Na4Cu6O5 (P31c, trigonal) by r2SCAN+U -> V/N 13.8 Å3/atom
Be2SeS (P-4m2, tetragonal) by r2SCAN+rVV10 -> V/N 15.7 Å3/atom
Fe2F7 (Imma) by r2SCAN+U -> V/N 13.7 Å3/atom
FeCo5Ga4 (P4/mmm) by r²SCAN -> V/N 11.6 Å3/atom
V4S7 (P-3, trigonal) by r²SCAN -> V/N 17.8 Å3/atom
ScNiAl2 (Cmcm) by r²SCAN -> V/N 15.8 Å3/atom
CrFe3Si4 (P21) by r²SCAN -> V/N 11.3 Å3/atom
Pd9In7Se4 (R-3m, rhombohedral) by r2SCAN+rVV10 -> V/N 19.4 Å3/atom
Ti2Co (Fd-3m, cubic) by r²SCAN -> V/N 14.6 Å3/atom
Co4Ni8Ga (C2/m) by r²SCAN -> V/N 10.8 Å3/atom
CuSn2Bi3 (Imm2, orthorhombic) by r2SCAN+rVV10 -> V/N 34.2 Å3/atom
Mg2PdAg (Fm-3m, cubic) by r²SCAN -> V/N 16.8 Å3/atom
Be3As2 (I-42d) by r2SCAN+rVV10 -> V/N 14.7 Å3/atom
KInTe (Pnma) by r²SCAN -> V/N 38.9 Å3/atom
AgAlSi2As4 (I-42m, tetragonal) by r²SCAN -> V/N 22.3 Å3/atom
Ga2GeTe2 (R3m, rhombohedral) by HSE06+D3 -> V/N 27.4 Å3/atom
ZnCoAl4O8 (F-43m, cubic) by r2SCAN+U -> V/N 9.5 Å3/atom
BeP2N4 (I-42d, tetragonal) by r²SCAN -> V/N 8.5 Å3/atom
MnBeB3 (P21/m, monoclinic) by r²SCAN -> V/N 7.6 Å3/atom
Ta2IrAl3 (P63/mmc, hexagonal) by r²SCAN -> V/N 15.2 Å3/atom
CaY3CO3 (Pm-3m, cubic) by r²SCAN -> V/N 14.5 Å3/atom
BeTaNF4 (P4/nmm, tetragonal) by r2SCANh -> V/N 12.3 Å3/atom
ScGe2SbSe5 (P3m1, trigonal) by r2SCAN+rVV10 -> V/N 23.9 Å3/atom
Bi8Fe5Cr3O24 (P1) by r2SCAN+U -> V/N 12.3 Å3/atom
Cs4Mg3Br4Cl6 (Cmce, orthorhombic) by r²SCAN -> V/N 32.7 Å3/atom
Na2N (I4/mmm, tetragonal) by rev-vdW-DF2 -> V/N 23.2 Å3/atom
AlSI (P213, cubic) by r²SCAN -> V/N 32.7 Å3/atom
CaScTaNbO3N3 (R3, rhombohedral) by HSE06 -> V/N 12.1 Å3/atom
HfZr5N8 (R-3m, rhombohedral) by r²SCAN -> V/N 13.6 Å3/atom
pyrite-type PtAs2 by r²SCAN -> V/N 18.1 Å3/atom; vs experiment: volume = 17.70 Å³/atom (diffraction)
Ga4Al2P4S3 (Imm2, orthorhombic) by r2SCANh -> V/N 21.0 Å3/atom
Re3CN (R3m, rhombohedral) by r²SCAN -> V/N 11.2 Å3/atom